revPBE predicts that a sheet of I$_2$La$_2$Te has a near-Fermi-level density of states (DOS, window half-width ≈ 0.2 eV) of 0.480 states/eV per atom. PET-OMat-S (machine-learned potential) predicts that rhombohedral Hf$_3$N$_8$Si$_3$ (space group R3, no. 146) has a bulk modulus B$_0$ of 163 GPa. DFT-PBEsol gives CdCu3S4 (space group P3m1) a V/N of 18.5 Å³/atom. When CuLaOTe (P4/nmm) is measured, the band gap is 2.31 eV (298 K, bulk sample). DFT-PBEsol predicts that tetragonal CuLaOTe (space group P4/nmm, no. 129) has a calculated electronic band gap of 1.09 eV. DFT-PBEsol gives orthorhombic AuPdSn$_8$ (space group C222, no. 21) ([010] axis strained uniaxially by -1.6%) a near-Fermi-level density of states (DOS, window half-width ≈ 0.2 eV) of 0.373 states/eV per atom, a total energy per atom referenced to zero strain of 1.328 meV atom⁻¹ and a uniaxial normal stress (compression negative) of -1.096 GPa. In the lab, O4RuSr2 (I4/mmm) shows a volume of 13.60 Å³/atom (diffraction). DFT-PBE predicts that K2NiF4-type O$_4$RuSr$_2$ has a V/N of 13.9 Å³/atom. DFT-PBEsol gives trigonal ordered Ga$_{0.5}$Al$_{0.5}$As (space group P3m1, no. 156) (biaxial ε$_∥$ = +1%, (0001) plane) (remark: without LO-TO splitting) a highest optical phonon frequency at Γ of 350 cm-1. WC gives hexagonal MoN$_2$Zr (space group P$\bar{6}$m2, no. 187) (using the HfZrN$_2$ cell parameters) a near-Fermi-level density of states (DOS, window half-width ≈ 0.2 eV) of 0.667 states/eV per atom.